When orthorhombic ZnSiO$_{3}$ in #72 (-1% uniaxial strain along [010]) is calculated with DFT-LDA, the direction-averaged hole mass m$_{h}$ (harmonic mean) is 1.628 m₀.

When trigonal Bi$_{2}$SbTe$_{3}$ in #156 (-1% biaxial strain in the (0001) plane) is calculated with PBE+D3(BJ) (remark: doubtful: the gap is so narrow that the bands may be inverted), the direction-averaged hole mass m$_{h}$ (harmonic mean) is 0.058 m₀.

When Pt2InP in Pmn21 is calculated with rev-vdW-DF2, the average DOS within approximately ±0.2 eV of the Fermi level is 0.323 states/eV per atom.

Experimentally, Al0.5Ga0.5N (alloy, P63mc) has an electronic permittivity of 4.4 (film, in the basal plane, infrared ellipsometry). When trigonal aluminum gallium nitride AlGaN$_{2}$ in #156 (on the lattice of AlInN2) is calculated with DFT (PBE), the lowest zone-center optical phonon frequency (negative if imaginary) is 179.2 cm-1, the average electronic part of the relative permittivity is 6.051 and the static refractive index n(0) averaged over directions is 2.460.

Experiment gives unstrained SnSe (layered orthorhombic, Pnma) a band gap of 0.86 eV (298 K). We ran revTPSS on cubic tin selenide SnSe in #225 (on the lattice of GeSe) and found that its computed E$_{gap}$ is 0.0 eV.

Experimentally, Mg3As2 (cubic, Ia-3) has a band gap of 2.6 eV. When β-Mg$_{3}$As$_{2}$ in #164 is calculated with PBE0, the computed E$_{gap}$ is 2.2 eV.

When AuNi2 in I4/mmm (spins alternating (100) planes) is calculated with LAK (remark: doubtful: it includes the strain energy of another functional's geometry), the ΔE relative to the ferromagnetic (FM) start is 104.6 meV per Ni atom.

Experimentally, AlTaO4 (C2/m) has a volume of 11.73 Å³/atom (diffraction). We ran DFT (PBEsol) on monoclinic aluminum tantalum oxide AlTaO$_{4}$ in #12 and found that its V/N is 12 Å³ per atom.

When WN (phase not stated) is measured, the formation enthalpy is -24 kJ/mol. When hexagonal tungsten nitride WN in #186 is calculated with r2SCAN meta-GGA, the ΔE$_{f}$ is -0.1 eV per atom.

In experiments on S (Fddd), the volume is 25.76 Å³/atom (298 K, diffraction). We ran PBE+D3(BJ) on trigonal S in #152 and found that its V/N is 23 Å³ per atom.

When NaNbO2 (P63/mmc) is measured, the volume is 11.01 Å³/atom (diffraction). We ran DFT (PBE) on hexagonal sodium niobium oxide NaNbO$_{2}$ in #194 and found that its V/N is 11 Å³ per atom.

We ran DFT (PBEsol) on tetragonal Ni-Cu-Ru compound NiCu$_{2}$Ru in #123 and found that its magnetic moment per atom is 0.4 μ_B/atom.

Measurements on unstrained ZnS (β, F-43m) find a band gap of 3.66 eV. We ran DFT (PBEsol) on hexagonal zinc sulfide ZnS in #186 (+0.8% biaxial strain in the (0001) plane) and found that its computed lowest direct band-gap energy E$_{dir}$ is 2.013 eV.

We ran HSE03 on orthorhombic barium titanium tin oxide Ba$_{3}$Ti$_{2}$SnO$_{9}$ in #65 and found that its computed lowest direct band-gap energy E$_{dir}$ is 3.603 eV.

When rhombohedral lutetium aluminum oxide LuAl$_{3}$O$_{6}$ in #146 is calculated with SevenNet-0 (machine-learned potential), the ΔE$_{f}$ is -3.1 eV per atom.

We ran DFT (PBE) on Ge3N4 in P31c (-1% uniaxial strain along [0001]) and found that its ΔE vs. the undeformed cell is 1.128 meV/atom and its σ$_{uniaxial}$ (tensile > 0) is -2.703 GPa.

We ran DFT (PBEsol) on rhombohedral Sn$_{3}$Ge$_{3}$N$_{8}$ in #146 and found that its effective mass of electrons is 0.13 m₀.

When rhombohedral AuScSTe in #160 is calculated with PET-OMAD-S (machine-learned potential), the ΔE$_{f}$ is -0.7 eV per atom.

When ZrHfO4 in P-4m2 is calculated with HSE06 hybrid DFT, the computed E$_{gap}$ is 6.0 eV.

When HfMoV2O8 in P2 is calculated with RPBE, the V/N is 13 Å³ per atom.

When monoclinic Au-Fe compound Au$_{3}$Fe in #12 is calculated with EAM (force field) (remark: without LO-TO splitting), the highest Γ-point phonon frequency is 185 cm-1.

Experiment gives AlAs (zinc blende, F-43m) a highest zone-centre phonon of 363 cm⁻¹ (Raman). When WZ AlAs is calculated with rSCAN (remark: without LO-TO splitting), the highest Γ-point phonon frequency is 367 cm-1.

We ran TPSS on Al3AsSb2 in P-4m2 (+0.75% uniaxial strain along [001]) and found that its computed lowest direct band-gap energy E$_{dir}$ is 0.878 eV.

In experiments on NbP (I41md), the highest zone-centre phonon is 391 cm⁻¹ (single crystal, Raman at room temperature). We ran LAK on tetragonal niobium phosphide NbP in #109 (remark: without LO-TO splitting) and found that its highest Γ-point phonon frequency is 381 cm-1.